DFT results

Sr3CrSn2O9 (C2/m) / r2SCAN+U / maximum sphere-projected spin moment 1.68 μB
BaMn$_{2}$P$_{2}$ (barium manganese phosphide) (I4/mmm, no. 139) / GW (G₀W₀@r2SCAN) / calculated bandgap 0.55 eV
ScInAl intermetallic (P$\bar{6}$m2, no. 187) / DFT-r2SCAN / free-carrier plasma frequency 4.34 eV / rms Fermi velocity ⟨v_F²⟩^(1/2) 6.22 ×10⁵ m/s / figure of merit ρ$_{0λ}$ 17.5 ×10⁻¹⁶ Ω m² / minimum plasma frequency 3.56 eV / ħω_p (max) 5.57 eV / ρλ along the most favorable axis 11.4 ×10⁻¹⁶ Ω m²
ThReBr (thorium rhenium bromide) (P$\bar{3}$m1, no. 164) / r2SCAN+rVV10 / mean atomic volume 28.2 Å3/atom
K$_{4}$TlPu$_{3}$Se$_{8}$ (potassium thallium plutonium selenide) (R$\bar{3}$m, no. 166) / r2SCAN+rVV10 / μ_0M_s 0.35 T / spin polarization of the density of states at the Fermi level 87 %
Y$_{3}$ZrSb$_{4}$ (yttrium zirconium antimonide) (Cmmm, no. 65) / r2SCAN+rVV10 (remark: metallic, and in good metals electrons carry most of the heat) / bulk/shear modulus ratio 1.65 / longitudinal sound velocity v$_{L}$ 4.62 km/s / transverse sound velocity 2.67 km/s / average speed of sound 2.97 km/s / Debye characteristic temperature 291 K / amorphous limit of the lattice thermal conductivity 0.60 W/(m K)
Pd$_{7}$ZnBi$_{2}$As$_{2}$ (palladium zinc bismuth arsenide) (C2/m, no. 12) / DFT-r2SCAN / ε′(633 nm) -14 / ε$_{2}$ at 633 nm 21
CaMgPtGa (Cmc21) / DFT-r2SCAN / magnitude of C$_{Q}$(Mg) 7.54 MHz / highest Mg NQR frequency 2.24 MHz / gallium electric field gradient (V$_{zz}$) 3.86 ×10²¹ V/m² / η$_{Q}$(Ga) 0.65 / magnitude of C$_{Q}$(Ga) 15.9 MHz / highest Ga NQR frequency 8.52 MHz
Sm$_{2}$(C$_{4}$O$_{4}$)$_{3}$·4H$_{2}$O (P2$_{1}$/c, no. 14) / r2SCAN+rVV10 shifted to the HSE06 gap / static index of refraction (electronic only) 1.86 / ε$_{∞}$ 3.45 / RI at 589 nm 1.92 / long-wavelength Δn 0.258 / Δn(589 nm) 0.295 / Abbe value 18
KMnPuBr$_{6}$ (potassium manganese plutonium bromide) (P$\bar{3}$1c, no. 163) / r2SCAN+U+rVV10 / Mn spin moment magnitude (with SOC) 4.56 μB / Pu spin moment magnitude (with SOC) 4.63 μB
Rb4SnO4 (P-1) / DFT-r2SCAN / shortest Sn–O distance 1.97 Å / shortest Rb–O distance 2.75 Å
CaNbO$_{3}$ (calcium niobium oxide) (P$\bar{1}$, no. 2) / DFT-r2SCAN / single-crystal elastic constant C44 63.4 GPa / single-crystal elastic constant C55 61.8 GPa / single-crystal elastic constant C66 57.9 GPa / single-crystal elastic constant C14 9.5 GPa / single-crystal elastic constant C15 -27.1 GPa / single-crystal elastic constant C16 -6.6 GPa
Y$_{6}$CuAu$_{5}$ intermetallic (Cmmm, no. 65) / DFT-r2SCAN / small-sphere absorption in water over the 400–700 nm range 30 μm²/μm³ / small-sphere absorption in water over the 700–1350 nm range 6.4 μm²/μm³
LaAu$_{9}$Zn$_{3}$ intermetallic (C2/m, no. 12) / DFT-r2SCAN / ε′(633 nm) -14 / ε$_{2}$ at 633 nm 15
Ba$_{3}$Ga$_{2}$Al$_{4}$ intermetallic (P$\bar{6}$m2, no. 187) / DFT-r2SCAN / volume dependence of the magnetic moment, ∂ln m/∂ln V -1.89 / bulk modulus 37.9 GPa
MgNiPdO4 (Imma) / r2SCAN+U / mean atomic volume 10.9 Å3/atom
MgMnGe (magnesium manganese germanide) (Pnma, no. 62) / DFT-r2SCAN / mean atomic volume 17.5 Å3/atom; vs measured: MgMnGe (P4/nmm): volume = 17.21 Å³/atom (diffraction)
La$_{2}$ScInO$_{6}$ (lanthanum scandium indium oxide) (P2$_{1}$/c, no. 14) / DFT-r2SCAN / calculated bandgap 4.81 eV
TiNi$_{7}$ intermetallic (Fm$\bar{3}$m, no. 225) / DFT-r2SCAN / μ_0M_s 0.42 T / spin polarization of the density of states at the Fermi level -80 %
YHfPd6 (P4/mmm) / DFT-r2SCAN / free-carrier plasma frequency 4.02 eV / rms Fermi velocity ⟨v_F²⟩^(1/2) 7.12 ×10⁵ m/s / figure of merit ρ$_{0λ}$ 23.6 ×10⁻¹⁶ Ω m² / minimum plasma frequency 4.01 eV / ħω_p (max) 4.03 eV / ρλ along the most favorable axis 22.5 ×10⁻¹⁶ Ω m²
C$_{12}$H$_{11}$NO$_{3}$ (P$\bar{1}$, no. 2) / r2SCAN+rVV10 / m$_{e}$* 5.40 m_0
Fe$_{2}$Pd$_{3}$Pt$_{3}$ intermetallic (Pmmm, no. 47) / DFT-r2SCAN (remark: metallic, and in good metals electrons carry most of the heat) / bulk/shear modulus ratio 2.69 / longitudinal sound velocity v$_{L}$ 4.73 km/s / transverse sound velocity 2.36 km/s / average speed of sound 2.65 km/s / Debye characteristic temperature 323 K / amorphous limit of the lattice thermal conductivity 0.88 W/(m K)
BaFeAsF (P4/nmm, no. 129) / DFT-r2SCAN / magnetic moment 0.00 Bohr magnetons per atom
ordered Mg$_{0.5}$Zn$_{0.5}$WN$_{2}$ (P$\bar{3}$m1, no. 164) / DFT-r2SCAN / magnesium electric field gradient (V$_{zz}$) -0.125 ×10²¹ V/m² / η$_{Q}$(Mg) 0.00 / magnitude of C$_{Q}$(Mg) 0.603 MHz / highest Mg NQR frequency 0.181 MHz / zinc electric field gradient (V$_{zz}$) -1.16 ×10²¹ V/m² / η$_{Q}$(Zn) 0.00
ordered Sc$_{2}$AgGa$_{0.5}$Al$_{0.5}$ (R$\bar{3}$m, no. 166) / DFT-r2SCAN / per-atom electron population of the occupied Ga(4p) states 3.0 / occupied Ga 4p band centre relative to E$_{F}$ -2.05 eV / per-atom electron population of the occupied Al(3p) states 2.9 / occupied Al 3p band centre relative to E$_{F}$ -2.14 eV
La$_{3}$Ir$_{2}$Pt$_{2}$Si$_{4}$ (lanthanum iridium platinum silicide) (Immm, no. 71) / DFT-r2SCAN / small-sphere absorption in water over the 400–700 nm range 15 μm²/μm³ / small-sphere absorption in water over the 700–1350 nm range 6.4 μm²/μm³
Na2Rh2TiO6 (C2/m) / DFT-HSE06 / calculated direct gap E$_{g}$^dir 3.34 eV / calculated E$_{g}$^SOC 3.16 eV
Ti4Ta2Si3C3 (C2/c) / DFT-r2SCAN / unscreened intraband plasma energy 4.96 eV / lowest unscreened intraband plasma energy over electric-field directions 4.01 eV / energy of the lowest plasmon mode 20.92 eV / solar energy absorption of an opaque layer 45 % / daylight transmittance of a 10 nm film 28 % / spectral extent of optical hyperbolicity 0.00 eV
chalcopyrite MgSnAs$_{2}$ (I$\bar{4}$2d, no. 122) / r2SCAN+rVV10 shifted to the HSE06 gap / n(E ⊥ c) at 589 nm 3.72 / refractive index at 589 nm for light polarized along c 3.82
Sr$_{3}$Rh$_{2}$Ga$_{2}$ intermetallic (Pbcm, no. 57) / DFT-r2SCAN / mean atomic volume 24.9 Å3/atom
C16H14CoN8 (P21/c) / r2SCAN+rVV10 / cobalt electric field gradient (V$_{zz}$) 10.2 ×10²¹ V/m² / η$_{Q}$(Co) 0.76 / magnitude of C$_{Q}$(Co) 104 MHz / highest Co NQR frequency 20.9 MHz
TlUBr4 (C2/c) / DFT-HSE06 / size of the largest magnetic moment inside any uranium atomic sphere 2.77 μB